[LDA] Zn4GeSi3N8 (P-4), B atom occupying a Zn lattice site (site 3 of 3), site fraction 1/8: theoretical maximum gap around the Fermi energy = 2.349 eV, theoretical HOMO-LUMO gap = 0.000 eV
[HSE06] LiAlO2 (P41212), Sn substituting for Al, 1 in 8: theoretical maximum gap around the Fermi energy = 3.695 eV, theoretical HOMO-LUMO gap = 0.894 eV, M_tot per cell = 1 μB, largest local spin magnetic moment μ_spin = 0.135 μB
[HSE06] ordered Cd0.5Hg0.5Br2 (P-4m2), Ag_Cd center, doped at 1 in 4, biaxially strained by +2% in the (001) plane: theoretical maximum gap around the Fermi energy = 1.975 eV, theoretical HOMO-LUMO gap = 0.369 eV, M_tot per cell = 1 μB, largest local spin magnetic moment μ_spin = 0.195 μB
[PBE+D3] caesium calcium bromide (P63/mmc), neutral Va_Br center, periodic cell with 30 atoms: theoretical maximum gap around the Fermi energy = 3.365 eV, theoretical HOMO-LUMO gap = 0.462 eV
[HSEsol] manganese chromite (F-43m), neutral Va_O center (site 1 of 2), periodic cell with 28 atoms: theoretical maximum gap around the Fermi energy = 2.534 eV, theoretical HOMO-LUMO gap = 2.534 eV, M_tot per cell = 24 μB, largest local spin magnetic moment μ_spin = 4.036 μB; vs observed: undoped MnCr2O4 (Fd-3m): band gap = 2.5 eV (single crystal, 10 K, optical conductivity onset from reflectivity)
[PBEsol] lanthanum oxyselenide (P-3m1), Sb_Se center, 1 in every 6 substituted: theoretical maximum gap around the Fermi energy = 1.271 eV, theoretical HOMO-LUMO gap = 0.000 eV
[HSE06@PBE] defect chalcopyrite CdGa2Te4 (I-4): theoretical maximum gap around the Fermi energy = 1.935 eV, theoretical HOMO-LUMO gap = 1.935 eV
[mBJ] wurtzite gallium(III) nitride (P63mc), C_N center, 1 in every 18 substituted: theoretical maximum gap around the Fermi energy = 2.356 eV, theoretical HOMO-LUMO gap = 0.000 eV; vs observed: undoped GaN (P63mc): band gap = 3.4 eV (bulk)
[LDA] LaP3O9 (C2221): theoretical maximum gap around the Fermi energy = 4.928 eV, theoretical HOMO-LUMO gap = 4.928 eV
[HSE06] ordered YTa0.5Nb0.5O4 (C2): theoretical maximum gap around the Fermi energy = 5.207 eV, theoretical HOMO-LUMO gap = 5.207 eV
[r2SCAN] ordered In0.5Al1.5O3 (R3): theoretical maximum gap around the Fermi energy = 4.264 eV, theoretical HOMO-LUMO gap = 4.264 eV
[HSE06] silicon dioxide (P21), neutral Va_Si center (site 1 of 2), periodic cell with 36 atoms: theoretical maximum gap around the Fermi energy = 3.138 eV, theoretical HOMO-LUMO gap = 2.949 eV, M_tot per cell = 4 μB, largest local spin magnetic moment μ_spin = 0.826 μB; vs observed: undoped SiO2 (hexagonal, P3121): band gap = 8.9 eV (direct)
[LDA] magnesium orthotitanate (P4122), N_O center (next to 3 Mg and 1 Ti), 1 in every 16 substituted: theoretical maximum gap around the Fermi energy = 2.363 eV, theoretical HOMO-LUMO gap = 0.000 eV
[PBE0] ordered Zr0.5Ti0.5S1.5Se0.5 (P3m1), Hf_Zr center, 1 in every 4 substituted: theoretical maximum gap around the Fermi energy = 1.386 eV, theoretical HOMO-LUMO gap = 1.386 eV
[vdW-DF-cx] ordered W0.5Mo0.5Te2 (P-3m1), neutral Va_Te center (site 3 of 4), periodic cell with 36 atoms: theoretical maximum gap around the Fermi energy = 0.425 eV, theoretical HOMO-LUMO gap = 0.425 eV
[PBE] Ga3PO7 (R3m), neutral Va_O center (3-fold site), periodic cell with 33 atoms: theoretical maximum gap around the Fermi energy = 2.836 eV, theoretical HOMO-LUMO gap = 2.836 eV